First-principles data

| formula | space group | system | observed | method | remark | result |
|---|---|---|---|---|---|---|
| VNi2 | I4/mmm, No. 139 | - | VNi2 (Immm): volume 11.57 Å³/atom (diffraction) | MS-PBEl | - | volume 11.3 Å³/atom |
| Mo2SSe2Te | P3m1 | +3% biaxial strain in the (0001) plane | - | HSE03 | - | calculated band gap 0.21 eV |
| Bi4Zr3O12 | I4/mmm | - | - | MACE-MPA-0+D3(BJ) (machine-learned potential) | - | volume 14.6 Å³/atom |
| WSn2S4Se2 | P3m1, No. 156 | in the unit cell of WV2S4Se2 | - | r2SCAN+D3(BJ) | - | average nearest-neighbor distance 2.496 Å; mean Sn-site bond distance (CN = 6) 2.488 Å |
| ZrNbC2 | P-3m1, No. 164 | - | - | PBEsol+DMFT | - | calculated band gap 0.00 eV |
| IrMo7 | Fm-3m, No. 225 | - | - | r²SCAN | - | volume 15.6 Å³/atom |
| KScSiSe2S2 | P21 | - | - | SCAN+rVV10 | - | calculated direct gap Eg,dir 2.276 eV |
| Ce2N2Cl5 | Cmmm, No. 65 | pressurized to 2 GPa | - | optB88-vdW | doubtful: the run may have ended in a false, metastable or unconverged electronic or spin state | mean density of states in a window of roughly ±0.2 eV centred on EF 1.815 states/eV per atom |
| BaPdSn2 | Pnma, No. 62 | - | - | PET-MAD-S 1.6 (machine-learned potential) | - | volume 27.0 Å³/atom |
| CoIr3 | I4/mmm, No. 139 | - | - | GGA-PBEsol | - | magnetic moment 0.31 μB/atom |
| Ba2Au6AlTl5 | Pm, No. 6 | - | - | PET-MAD-S 1.6 (machine-learned potential) | - | G_VRH 15.18 GPa; E_Hill 40.99 GPa; Poisson's ratio νH in the Hill approximation 0.350; polycrystalline longitudinal elastic wave velocity vl 2.384 km s⁻¹; isotropic aggregate VS 1.145 km s⁻¹; Debye temperature derived from elastic moduli 129.9 K |
| CoPd3 | R-3m, No. 166 | pressurized to 10 GPa | - | GGA-PBEsol | - | a 2.659 Å; lattice parameter c 25.68 Å; density 11.98 g/cc; average nearest-neighbor distance 2.565 Å; shortest Co nearest-neighbour distance 2.534 Å; longest Co bond length in the first coordination shell 2.659 Å |
| LuFeNO | P4/mmm, No. 123 | - | - | rSCAN | - | magnetic moment 1.00 μB/atom |
| TiCrN | P4/nmm | - | - | SevenNet-l3i5 (machine-learned potential) | - | formation energy per atom -1.14 eV/atom |
| Sr3PbO4 | Pm-3m, No. 221 | - | - | r²SCAN | - | directionally averaged hole effective mass (harmonic mean) 0.186 m_e |
| Pb2HfTiO6 | Fm-3m | - | - | SevenNet-l3i5 (machine-learned potential) | - | volume 13.4 Å³/atom |
| MnIrCoGe | F-43m, No. 216 | - | - | HSE | - | elastic constant C44 106.4 GPa; highest spin magnetic moment among all atomic sites 3.873 Bohr magnetons; Poisson's ratio νH in the Hill approximation 0.317; polycrystalline longitudinal elastic wave velocity vl 4.872 km s⁻¹; isotropic aggregate VS 2.523 km s⁻¹; Debye temperature derived from elastic moduli 355.1 K |
| HfNbSe3Te | P3m1, No. 156 | - | - | vdW-DF2 | - | formation energy per atom -0.94 eV/atom |
| B3P2As | Pmm2, No. 25 | pressurized to 16 GPa | - | HSE | - | calculated direct gap Eg,dir 1.932 eV |
| MgHf2Pt4Zn | R-3m, No. 166 | - | - | optB88-vdW | - | volume 16.9 Å³/atom |
| Li2ZnGeSe4 | Pmn21 | - | - | PET-OMAD-S (machine-learned potential) | - | bulk modulus B 37 GPa |
| ScIr2Hf | Fm-3m, No. 225 | - | - | LDA | - | volume 16.3 Å³/atom |
| Ga3AsBi2 | P4/mmm, No. 123 | - | - | r²SCAN | - | volume 23.2 Å³/atom |
| C8H6O2 | P21/c | - | - | rVV10 | - | volume 9.9 Å³/atom |
| GeS2 | I-42d | +2% biaxial strain in the (100) plane | - | MS0 | doubtful | directionally averaged hole effective mass (harmonic mean) 1.536 m_e |
| CaAs | P6_3/mmc, No. 194 | initialized in the NiAs-type phase | - | PET-MAD-S 1.6 (machine-learned potential) | - | relative total energy (P-62m phase taken as zero) 320.4 meV/atom |
| Hf5Se4 | I4/m, No. 87 | - | - | SevenNet-l3i5 (machine-learned potential) | - | bulk modulus B 81 GPa |
| Sr4PbS5 | I4/m | - | - | LDA | - | calculated direct gap Eg,dir 2.351 eV |
| BaCaScTiO6 | F-43m, No. 216 | - | - | GGA-PBEsol | without LO-TO splitting | ω_max(Γ) 776 cm^-1 |
| Al3B2Sb5 | I-4m2, No. 119 | -4.5% biaxial strain in (001), no Poisson relaxation | - | GGA-PBEsol | doubtful: two programs disagree under PBEsol | strain energy 52.13 meV/atom |
| YSc4Ir5 | P4/mmm, No. 123 | - | - | GGA-PBEsol | - | formation energy per atom -0.95 eV/atom |
| BiCrCl6 | C2, No. 5 | - | - | HSE | - | directionally averaged hole effective mass (harmonic mean) 2.982 m_e; highest spin magnetic moment among all atomic sites 2.870 Bohr magnetons |